DFT-PBE run on PdSeO3 (palladium selenite), 2D sheet finished: computed widest gap near the Fermi level = 1.148 eV, computed gap between filled and empty levels = 1.148 eV
HSEsol run on ordered Cd0.25Zn0.75S (space group P3m1, trigonal), In substituting for Cd, 1 in every 4 substituted finished: computed widest gap near the Fermi level = 1.894 eV, computed gap between filled and empty levels = 0.000 eV [lab value: Cd0.25Zn0.75S (alloy, P63mc): band gap = 3.2 eV (film, optical absorption)]
DFT-PBE run on K2TaNbO6 (space group Fm-3m, cubic), Hg substituting for K, 1 in every 6 substituted (remark: doubtful) finished: computed widest gap near the Fermi level = 0.982 eV [lab value: undoped KTa0.5Nb0.5O3 (alloy): band gap = 3.6 eV]
PBEsol+D3(BJ) run on ordered Mg0.5Zn0.5O (space group Amm2, orthorhombic) finished: computed widest gap near the Fermi level = 1.907 eV, computed gap between filled and empty levels = 1.907 eV [lab value: Mg0.5Zn0.5O (alloy): band gap = 4.5 eV (film)]
LAK run on Al2PAs (space group R3m), neutral Al-on-P antisite, under +1% of biaxial strain in the (0001) plane ({111} on the underlying cubic axes), 64-atom cell finished: computed widest gap near the Fermi level = 0.990 eV, computed gap between filled and empty levels = 0.186 eV
hybrid DFT (HSE06) run on SrMn2O4 (space group C2/c, monoclinic), Zn substituting for Mn (site 1 of 2), 1 in every 8 substituted finished: computed widest gap near the Fermi level = 2.807 eV, computed gap between filled and empty levels = 0.611 eV, net spin moment of the cell = 5 μB, largest spin moment on one atom = 3.211 μB
RPBE run on BeMgO2 (space group P3m1, trigonal), neutral Be-on-Mg antisite, 36-atom simulation cell finished: computed widest gap near the Fermi level = 4.636 eV, computed gap between filled and empty levels = 4.636 eV
DFT-PBE run on corundum-type In2O3 (space group R-3c), W substituting for In, 1 in 12 finished: computed widest gap near the Fermi level = 0.834 eV, computed gap between filled and empty levels = 0.000 eV [lab value: undoped In2O3 (corundum (α), R-3c): optical gap = 3.7 eV]
DFT-PBEsol run on TiSi2O6 (space group C222, orthorhombic), neutral Ti vacancy, 36-atom simulation cell finished: computed widest gap near the Fermi level = 3.201 eV, computed gap between filled and empty levels = 0.233 eV
hybrid DFT (HSE06) run on BaSrTi2O6 (BST50) (space group P4mm, tetragonal) finished: computed widest gap near the Fermi level = 3.300 eV, computed gap between filled and empty levels = 3.300 eV [lab value: BaSrTi2O6 (alloy, Pm-3m): band gap = 3.46 eV (film, optical absorption edge)]
MS2 run on GeSb2Te4, Bi substituting for Sb (site 1 of 2) in a sheet, 1 in 8 finished: computed widest gap near the Fermi level = 0.350 eV, computed gap between filled and empty levels = 0.350 eV
revPBE run on Lu2TaNbO8 (space group P2, monoclinic), neutral O vacancy (site 4 of 4), 24-atom simulation cell finished: computed widest gap near the Fermi level = 2.590 eV, computed gap between filled and empty levels = 0.767 eV
HSE06@PBE run on Cd2SeTe (space group P3m1) finished: computed widest gap near the Fermi level = 1.017 eV, computed gap between filled and empty levels = 1.017 eV
hybrid DFT (HSE06) run on ScSb3Se2Te4, 2D sheet finished: computed widest gap near the Fermi level = 1.232 eV, computed gap between filled and empty levels = 1.232 eV
r²SCANh run on Ba2ScTaO6 (space group Amm2, orthorhombic), P substituting for O (next to 2 Ta), P doping level: 16.7% finished: computed widest gap near the Fermi level = 0.561 eV, computed gap between filled and empty levels = 0.000 eV, net spin moment of the cell = 1 μB, largest spin moment on one atom = 0.362 μB [lab value: undoped Ba2ScTaO6 (Fm-3m): band gap = 4.66 eV (powder, diffuse reflectance)]
HSE03 run on 2H-molybdenum diselenide, +3% biaxial strain in the (0001) plane (remark: doubtful: the step to a band edge, which was taken from another method's bands, may not hold here) finished: computed widest gap near the Fermi level = 0.950 eV, computed gap between filled and empty levels = 0.950 eV [lab value: unstrained MoSe2 (layer-type, P63/mmc): band gap = 1.1 eV]
HSE06@PBE run on NbS2Cl2 (space group C2/m, monoclinic) finished: computed widest gap near the Fermi level = 2.170 eV, computed gap between filled and empty levels = 2.170 eV [lab value: band gap = 1.89 eV (single crystal, 298 K, indirect, optical absorption)]
DFT (LDA) run on ScSi2TaO8 (space group I-4m2) finished: computed widest gap near the Fermi level = 3.539 eV, computed gap between filled and empty levels = 3.539 eV
HSE06@PBE run on Zn6SeTe5 (space group P3m1, trigonal), neutral Te vacancy (site 4 of 5), 36-atom simulation cell finished: computed widest gap near the Fermi level = 1.467 eV, computed gap between filled and empty levels = 1.467 eV
revTPSS run on KPt2S3 (space group R-3m, rhombohedral), neutral Pt self-interstitial, 24-atom simulation cell finished: computed widest gap near the Fermi level = 0.930 eV, computed gap between filled and empty levels = 0.930 eV
r²SCANh run on ordered Cd0.5Zn0.5Te (space group P3m1, trigonal), neutral Zn-on-Te antisite (next to 1 Cd and 3 Zn), 36-atom simulation cell (remark: doubtful) finished: computed widest gap near the Fermi level = 0.918 eV
DFT (r2SCAN) run on ordered In0.5Ga0.5P (space group Cm, monoclinic), As substituting for P (site 2 of 6), 1 in every 18 substituted finished: computed widest gap near the Fermi level = 0.782 eV, computed gap between filled and empty levels = 0.782 eV [lab value: undoped In0.5Ga0.5P (phase not stated): band gap = 1.8 eV]
B3LYP run on ordered W0.25Mo0.75S2 (space group Pmm2, orthorhombic) finished: computed widest gap near the Fermi level = 1.833 eV, computed gap between filled and empty levels = 1.833 eV
r²SCAN+rVV10 run on InGaAlP3 (space group P3m1) finished: computed widest gap near the Fermi level = 1.167 eV, computed gap between filled and empty levels = 1.167 eV